{"formula": "Ba2UZnO6", "sg": "Fm-3m", "case": "+4.5% biaxial strain in the (001) plane", "xc": "r2SCAN", "remark": "without LO-TO splitting", "highest phonon wavenumber at q = 0 (without LO–TO splitting) [cm-1]": 737, "experiment": "unstrained Ba2UZnO6 (Fm-3m): highest zone-centre phonon = 762 cm⁻¹ (powder, Raman)"}
{"formula": "Ag3Ni12Mn", "sg": "No. 123", "xc": "r2SCAN", "remark": "doubtful: it includes the strain energy of another functional's geometry", "E_f [eV/atom]": 0.2}
{"formula": "HfBaSb2O8", "sg": "No. 164", "xc": "HSE06", "remark": "doubtful", "hole effective mass (harmonic mean over directions) [m_e]": 2.619}
{"formula": "cubic Laves phase Al2Ho", "xc": "LDA", "remark": "not the ground state", "average DOS within approximately ±0.2 eV of the Fermi level [states/eV per atom]": 5.355, "spin polarization P close to the Fermi level [%]": -88.55, "largest atomic spin magnetic moment [Bohr magnetons]": 3.562, "experiment": "ordered moment = 8.6 μB (for Ho, polarized neutron diffraction)"}